With HSE06, we obtain for HfAlSe (space group P4/nmm) a bulk modulus of 113 GPa. Calculations on Cu2CdTiS4 (space group I-42m) with HSE06 yield a mean atomic volume of 20.4 Å^3/atom. With r2SCAN, we obtain for SrCaO2 (space group R-3m) (-3% biaxial strain in the (11-20) plane) (remark: without LO-TO splitting) a highest phonon wavenumber at q = 0 (without LO–TO splitting) of 479 cm⁻¹. Calculations on HfPtPdAu (space group I-4m2) with HSE06 yield a mean atomic volume of 16.6 Å^3/atom. Calculations on AlGaS2Te (space group Cc) with r2SCAN yield an average distance between Al and its 4 nearest neighbours of 2.366 Å. With r2SCAN, we obtain for SrPb$_5$Te$_6$ (space group C2/m) (under biaxial strain of +1.5% in the (010) plane) a mean atomic volume of 36.2 Å^3/atom. With PBEsol, we obtain for WMoN (space group P4/nmm) (at the lattice parameters of VMoN) (remark: without LO-TO splitting) a highest phonon wavenumber at q = 0 (without LO–TO splitting) of 607 cm⁻¹. Calculations on Cu$_4$TiTe$_4$ (space group I$\bar{4}$2m) with BEEF-vdW yield a mean atomic volume of 25.0 Å^3/atom. Calculations on Nb$_4$N$_5$ (space group I4/m) (biaxially strained by +1.6% in the (001) plane, cell otherwise fixed) with PET-MAD-S 1.6 (machine-learned potential) yield a lowest zone-centre optic mode frequency (negative when imaginary) of 99.41 cm⁻¹. With PET-MAD-S 1.6 (machine-learned potential), we obtain for Pb$_3$O$_4$ (space group Pbam) a mean atomic volume of 17.0 Å^3/atom. In experiments on Pb3O4 (P42/mbc), the volume is 18.20 Å³/atom (293 K, diffraction). Calculations on YAlCl$_6$ (space group C2) with optB88-vdW yield a mean atomic volume of 25.5 Å^3/atom. With PET-OMat-S (machine-learned potential), we obtain for Y$_2$ZrAg$_3$ (space group P$\bar{3}$m1) (remark: without LO-TO splitting) a highest phonon wavenumber at q = 0 (without LO–TO splitting) of 145 cm⁻¹.